Computed values

DFT-LDA gives the MgCd2SeTe2 (11-20) surface [#156] (4.5 Å thick) (remark: doubtful: it includes the strain energy of another functional's geometry) a surface formation energy of 0.33 J m⁻².
MEAM (force field) gives Fe2CoNi [I-4m2] a bulk modulus B_0 of 197 GPa.
EAM (force field) gives Ni3Al4 [#12] (remark: without LO-TO splitting) an ω_max(Γ) of 374 cm^-1.
HSE06 hybrid DFT gives a neutral Ar interstitial (Ar_i) in ZnCd2Hg3S3Te3 [#8] (36 atoms/cell) a calculated widest DOS gap near the Fermi level E_F of 0.791 eV and a calculated energy gap between occupied and unoccupied states of 0.791 eV.
GGA-PBEsol gives Rb2AgBiBr6 [#123] a calculated band gap of 0.00 eV.
PBE+D3(BJ) predicts that a Bi substitutional on Sn (Bi_Sn) (site 2 of 2) in TiSn2NbS8 [#156] (1 of 6 replaced) has a unit cell dimension a of 3.531 Å, a cell parameter along the c axis of 22.94 Å, a mean distance between the dopant and its 6 nearest neighbours of 2.679 Å and a change in average atomic volume of 1.194 %.
PET-OMat-S (machine-learned potential) gives a neutral H interstitial (H_i) in luzonite-type AlGa3As4 (vs. pure elements, 64 atoms/cell) a formation energy E_f of 1.11 eV.
GGA-PBE gives the Na2LiGaAs2 (110) surface [#64] (13.9 Å thick) an ionisation energy of 4.13 eV.
PET-OMat-S (machine-learned potential) gives FeAl2F9 [#164] a volume of 13.0 Å3/atom.
GGA-PBEsol gives CdSnAs2 [R-3m] an electronic DOS in a window of about ±0.2 eV centered on the Fermi energy of 0.546 states/eV per atom and an average band velocity magnitude at E_F of 7.866 10⁵ m/s.
r2SCAN+D3(BJ) gives Br substituting for Te (site 2 of 3) in Pt4Te7S [P3] (1 in 21) a substitution energy of 0.65 eV.
GGA-PBEsol gives cuprite (copper(I) oxide) a calculated band gap of 0.59 eV. As measured, it has a band gap of 2.17 eV (cuprite).